Computed values

wolframite-type ScNbO4 (001) surface [P2/c, monoclinic], 10.1 Å thick by DFT-HSE06 -> computed smallest direct gap 4.578 eV; vs experiment: ScNbO4 (P2/c): optical gap = 4.8 eV (from a fit with excitons, not a Tauc plot, at room temperature, by diffuse reflectance, on a powder)
hcp Ag [P63/mmc], (0001) surface, 12.1 Å film by DFT-PBE -> vacuum work function 4.43 eV; vs experiment: Ag (phase not stated): work function = 4.43 eV (approximate, surface-state dependent, photoelectric effect)
PtCu2Al2 [C2/m, monoclinic] by DFT-PBEsol -> DOS within ~0.2 eV of E_F 0.300 states/eV per atom
2H-PbI2 [P-3m1], sheet, 3 layers by DFT (LDA) -> electron effective mass m* 0.23 m_0
Cd5SSe2Te2 (11-20) surface [R3m, rhombohedral], 6.7 Å thick by PBE+D3 -> computed smallest direct gap 1.487 eV
corundum-type In2O3 [R-3c, rhombohedral] by DFT (LDA) -> formation enthalpy -1.91 eV per atom; vs experiment: formation enthalpy = -925.92 kJ/mol (α, 298 K)
Pt2Bi3 [P63/mmc, hexagonal], Pb atom occupying a Bi lattice site (Pb_{Bi}) (4-fold site), 4.17% Pb-doped by DFT-r2SCAN -> DOS within ~0.4 eV of E_F 0.479 states/eV per atom
Al2SeS [P-6m2, hexagonal], neutral S self-interstitial (S_{i}), (0001) biaxial strain ε = +1.5% (indexed on the ordered crystal's axes), 32 atoms per cell by HSEsol -> computed largest gap near E_F 1.846 eV, computed energy gap between occupied and unoccupied states 1.846 eV
fcc Ru, substitutional Au (Au_{Ru}), substitution level 1/27 by DFT-PBEsol -> DOS within ~0.4 eV of E_F 0.989 states/eV per atom
Zn2SnGeO6 [R3, rhombohedral], neutral antisite Zn on the Ge sublattice (Zn_{Ge}), supercell size: 40 atoms by DFT-PBEsol -> net spin magnetic moment per cell 1.986 Bohr magnetons, largest single-site spin moment (m_max) 0.145 Bohr magnetons
CoNi2Cu [Pmm2, orthorhombic] by DFT-PBEsol -> frequency of the lowest Γ-point optical mode (negative values denote imaginary frequencies) 137.1 1/cm
diamond-cubic Ge [Fd-3m] by PET-OMat-S (machine-learned potential) -> modulus of rigidity (Hill average) 41.93 GPa, polycrystalline Young's modulus (Hill) 100.5 GPa, C11 95.93 GPa, C12 35.32 GPa, C44 52.11 GPa, ν_H 0.198; vs experiment: shear modulus = 55.3 GPa, Young's modulus = 131.1 GPa (298 K), C11 = 126 GPa (diamond structure, 298 K), C12 = 48.26 GPa, C44 = 67.7 GPa (diamond structure, 298 K), Poisson's ratio = 0.28
SiSnO4 [Cmmm, orthorhombic] by SevenNet-0 (machine-learned potential) -> mean atomic volume 10.2 Å³ per atom
TiMoTe4 [C2/m, monoclinic] by DFT (LDA) -> DOS within ~0.4 eV of E_F 0.733 states/eV per atom
fluorite-type NiSi2 (111) surface, 9.3 Å thick by DFT-PBE -> DOS within ~0.2 eV of E_F 0.335 states/eV per atom
Hf2ZrSe5Te [Cm], sheet, 1 layer by DFT (LDA) (remark: doubtful) -> DOS within ~0.2 eV of E_F 0.109 states/eV per atom
SnGe2SeTe2 [P3m1, trigonal], S atom occupying a Te lattice site (S_{Te}) (3-fold site), substitution level 1/8 by DFT-PBEsol (remark: doubtful: it includes the strain energy of another functional's geometry) -> substitution energy E_sub -0.30 eV
orthorhombic PtSi [Pnma], (010) surface, 5.4 Å film by DFT-PBEsol -> surface energy per unit area 1.70 J m⁻²
HfZrSnSe2S4, sheet by optB88-vdW -> computed bandgap 0.74 eV
CoRhAl (11-20) surface [P3m1, trigonal], 5.4 Å thick by DFT-PBEsol -> vacuum work function 4.53 eV
HfZrTi2Si8 [C222, orthorhombic], neutral missing Si atom (v_{Si}) (next to 2 Hf, 9 Si and 3 Ti), 36-atom supercell, elemental reference states by PET-OMat-S (machine-learned potential) -> E_f 1.86 eV
MoMn (010) surface [Cmmm, orthorhombic], 6.4 Å thick by DFT-PBEsol (remark: doubtful) -> surface energy per unit area 2.92 J m⁻²
zinc-blende FeN [F-43m], (110) surface, 10.3 Å film by DFT-r2SCAN (remark: doubtful: this method may have relaxed the cell to another structure than the given one) -> vacuum work function 4.90 eV
Pb3Si2C [I-4m2, tetragonal] by MACE-MPA-0 (machine-learned potential) -> formation enthalpy 0.81 eV per atom
Cd2SSe [Pmn21, orthorhombic] by Stillinger-Weber (force field) -> modulus of rigidity (Hill average) 35.99 GPa, polycrystalline Young's modulus (Hill) 89.25 GPa, ν_H 0.240, speed of sound (longitudinal, polycrystalline) 4.448 km s⁻¹, transverse sound velocity v_t of the polycrystalline aggregate 2.602 km s⁻¹, Debye temperature from elastic constants 289.1 K
3C-SiC (110) surface, H-passivated thin film, t = 9.3 Å by DFT-HSE06 -> ionization energy 5.72 eV
AlIn5PNAs3Sb [P1] by PET-MAD-S 1.6 (machine-learned potential) -> formation enthalpy -0.27 eV per atom
Mo3Se5S [Cm] by DFT (LDA) (remark: doubtful: it includes the strain energy of another functional's geometry) -> MoSe2–MoS2 mixing energy (R3m endmembers as reference) -0.160 meV per atom
ZnAg3 (0001) surface [P63/mmc, hexagonal], 11.6 Å thick by PBEsol+D3(BJ) (remark: doubtful) -> DOS within ~0.2 eV of E_F 0.364 states/eV per atom
CoWP (010) surface [Pnma, orthorhombic], 7.4 Å thick by rev-vdW-DF2 -> DOS within ~0.2 eV of E_F 0.952 states/eV per atom
In2Ga2As3Sb [R3m, rhombohedral] by DFT-PBEsol -> a-axis lattice constant 4.240 Å, c 41.53 Å
Fe3C2 (110) surface [I4/mmm, tetragonal], 8.0 Å thick by DFT-PBEsol -> DOS within ~0.2 eV of E_F 0.716 states/eV per atom, DOS spin polarization near E_F -49.25 %, largest single-site spin moment (m_max) 2.176 Bohr magnetons